crystal & symmetry & measured & method & volume per atom [Å³/atom] \\
\hline
Mg17Sb4Te11 & Imm2 & - & r2SCAN+rVV10 & 32.3 \\
hafnium pyrovanadate & P2$_1$ & HfV2O7 (Pa-3): volume 16.77 Å³/atom (diffraction) & DFT-r2SCAN & 14.9 \\